Within LDA, ZnGe₄O₉ in C2 is found to have a calculated energy gap of 2.0 eV.
Within DD-r2SCANH, MgLuAlO₄ in Imma is found to have a calculated energy gap of 6.6 eV.
Sc₂AlF₉ in P-3m1 (-2.4% biaxial (0001) strain at constant perpendicular cell length) was studied in HSE06, where its calculated energy gap equals 9.2 eV.
Within PBEsol, rutile SnO2 in P42/mnm (+1% biaxial strain in the (100) plane) is found to have a calculated energy gap of 0.8 eV. In the lab, unstrained SnO2 (rutile, P42/mnm) shows a band gap of 3.7 eV (0 K).
AlZr₃ in P-6m2 was studied in MS-PBEl, where its calculated energy gap equals 0.0 eV. Experiment gives AlZr3 (Pm-3m) a band gap of 0 eV (a metal, no gap).
Within r2SCAN+D3(BJ), BiSbS₂Te in P2/m is found to have a calculated energy gap of 1.0 eV.
Within r2SCANh, ordered Mg₀.₅Cd₀.₂₅Zn₀.₂₅Se in P-4m2 is found to have a calculated energy gap of 2.8 eV.
MgPt2In in I4/mmm (-3% biaxial strain in the (001) plane) was studied in HSE06, where its calculated energy gap equals 0.0 eV.
Within r2SCAN, TiMoN2 in I41/amd is found to have a calculated energy gap of 0.0 eV.
Within PBEsol, Ca₂AgGaTe₄ in I-42m is found to have a calculated energy gap of 1.2 eV.
Within r2SCAN, LaIrGa₅ in P4/mmm is found to have a calculated energy gap of 0.0 eV.
Within PBEsol, Ca₃SiO in Imma (in the unit cell of Sr₃SiO) is found to have a calculated energy gap of 0.4 eV. Experimentally, unstrained Ca3SiO (Imma) has a band gap of 0.87 eV (powder, diffuse reflectance).